[r2SCAN meta-GGA] Pd4CuIn5 in P3m1, No. 156, +1% isotropic strain within the (0001) plane: density of states within about 0.2 eV of the Fermi level = 0.412 states/eV per atom, energy relative to the unstrained cell = -0.152 meV/atom, mean in-plane stress, positive in tension = 0.206 GPa
[AM05] Sn3Sb in I-42d: density of states within about 0.2 eV of the Fermi level = 0.475 states/eV per atom
[HSE06 hybrid DFT] Nb3W2Mo4 in P-3m1, No. 164 (remark: doubtful): density of states within about 0.2 eV of the Fermi level = 0.441 states/eV per atom
[DFT-LDA] FeB (iron monoboride) in Cmcm, No. 63: density of states within about 0.2 eV of the Fermi level = 0.847 states/eV per atom, mean Fermi velocity = 2.345 10⁵ m/s, spin polarisation near the Fermi level = -59.75 %, largest spin moment on one atom = 1.107 μB, magnetocrystalline anisotropy (positive for an easy axis) = 0.022 meV/atom, magnetocrystalline anisotropy per volume (positive for an easy axis) = 0.449 MJ/m³; vs lab value: FeB (Pnma): ordered moment 1.1 μB (for Fe, 4 K, magnetisation), magnetic anisotropy constant 0.4 MJ/m³ (an effective constant for the orthorhombic crystal, at room temperature)
[DFT-LDA] Zr4AsSe5 in C2/m, No. 12, +2.4% isotropic strain within the (001) plane: density of states within about 0.2 eV of the Fermi level = 0.443 states/eV per atom
[DFT (PBEsol)] MgAl2Te4 in I422, No. 97, pressure: 4 GPa: density of states within about 0.2 eV of the Fermi level = 0.089 states/eV per atom
[TM] VNi3Si2 in P-6m2, No. 187: density of states within about 0.2 eV of the Fermi level = 0.743 states/eV per atom
[LAK] Nb3Si2 in P4/mbm, No. 127, +0.8% isotropic strain within the (100) plane: density of states within about 0.2 eV of the Fermi level = 0.607 states/eV per atom
[DFT-LDA] PtVMoTe6 in Cm, No. 8: density of states within about 0.2 eV of the Fermi level = 0.365 states/eV per atom
[DFT (PBEsol)] SrIr3Zn2 in P6/mmm, No. 191: density of states within about 0.2 eV of the Fermi level = 1.101 states/eV per atom
[optB88-vdW] Ti2InTe4 in P2/m, on the lattice of Zr2InTe4: density of states within about 0.2 eV of the Fermi level = 0.927 states/eV per atom
[LDA+SOC] MnCu2Ga in F-43m, No. 216: density of states within about 0.2 eV of the Fermi level = 0.475 states/eV per atom, largest spin moment on one atom = 3.044 μB, largest orbital moment on one atom, in size = 0.006 μB
[WC] WCo2 in C2/m, No. 12: density of states within about 0.2 eV of the Fermi level = 1.098 states/eV per atom
[LDA (VWN)] YTiPt2 in P4/mmm, No. 123: density of states within about 0.2 eV of the Fermi level = 0.797 states/eV per atom, mean Fermi velocity = 3.750 10⁵ m/s
[HSE06 hybrid DFT] CaLaInSn in Amm2, No. 38: density of states within about 0.2 eV of the Fermi level = 0.441 states/eV per atom, mean Fermi velocity = 3.959 10⁵ m/s, shear modulus (Hill average) = 27.93 GPa, Young's modulus (Hill average) = 69.94 GPa, Poisson's ratio (Hill average) = 0.252, longitudinal speed of sound in a polycrystal = 3.953 km/s
[DFT (PBEsol)] La3BiSe2 in P-3m1, +1.5% biaxial strain in the (0001) plane, other dimensions held: density of states within about 0.2 eV of the Fermi level = 0.506 states/eV per atom, energy relative to the unstrained cell = 5.926 meV/atom, mean in-plane stress, positive in tension = 2.097 GPa
[DFT-LDA] Heusler TiCo2Al, +3% axial strain in the [001] direction: density of states within about 0.2 eV of the Fermi level = 0.792 states/eV per atom, mean Fermi velocity = 2.560 10⁵ m/s, largest spin moment on one atom = 0.000 μB; vs lab value: unstrained TiCo2Al (Fm-3m): ordered moment 0.35 μB (for Co)
[DFT (PBEsol)] AlNbCN in P-6m2, No. 187: density of states within about 0.2 eV of the Fermi level = 0.443 states/eV per atom
[r2SCAN meta-GGA] Zr3Pd2NiAl3 in P-62m, No. 189, under uniaxial strain of +1% in the [11-20] direction, other dimensions fixed: density of states within about 0.2 eV of the Fermi level = 0.396 states/eV per atom, energy relative to the unstrained cell = 1.173 meV/atom, uniaxial stress, positive in tension = 2.271 GPa
[r2SCAN meta-GGA] YCo2NiGa4 in R-3m, -0.5% uniaxial strain along [0001]: density of states within about 0.2 eV of the Fermi level = 0.522 states/eV per atom, energy relative to the unstrained cell = 0.174 meV/atom, uniaxial stress, positive in tension = -0.752 GPa
[AM05] InSn3 in I-42d, No. 122: density of states within about 0.2 eV of the Fermi level = 0.423 states/eV per atom
[MGGAC] Heusler Co2MnGa in Fm-3m, -0.8% uniaxial strain along [110]: density of states within about 0.2 eV of the Fermi level = 0.670 states/eV per atom, mean Fermi velocity = 2.311 10⁵ m/s, spin polarisation near the Fermi level = 11.29 %, largest spin moment on one atom = 3.112 μB; vs lab value: unstrained Co2MnGa (L21, Fm-3m): ordered moment 3 μB (for Mn)
[HSE06 hybrid DFT] Co2NiAg in P21/m (remark: doubtful: the cell isn't fully relaxed): density of states within about 0.2 eV of the Fermi level = 0.316 states/eV per atom, spin polarisation near the Fermi level = -25.92 %, largest spin moment on one atom = 2.087 μB
[r2SCAN meta-GGA] A15 V3Ir, sheared by +3% between the [110] and [001] axes (remark: doubtful): density of states within about 0.2 eV of the Fermi level = 0.606 states/eV per atom